How well do first-principles methods describe GaTa4Te4Se4 (F-43m)?

Volume
- calculated, PET-MAD-S 1.6 (machine-learned potential): 25.57 Å³/atom
- calculated, PBEsol: 24.48 Å³/atom
- calculated, MACE-MPA-0 (machine-learned potential): 25.75 Å³/atom
- calculated, r²SCAN+rVV10: 24.88 Å³/atom
- calculated, PBE: 25.71 Å³/atom
- calculated, r2SCAN: 25.34 Å³/atom
- lab: 24.51 Å³/atom (295 K, diffraction)

Lattice constant a
- calculated, r2SCAN: 10.96 Å
- lab: 10.842 Å (295 K, diffraction)